PET-OMATPES (a learned potential that was trained on r2SCAN), at its own relaxed structure and not DFT's run on α-SnO finished: formation energy = -1.35 eV per atom [lab value: formation enthalpy -280.7 kJ/mol (298 K)]
HSE06+D3 run on monoclinic GeP (C2/m) finished: formation energy = -0.02 eV per atom [lab value: formation enthalpy -24.3 kJ/mol (give or take 0.016, relative to white phosphorus, at 298 K, from the dissociation pressure)]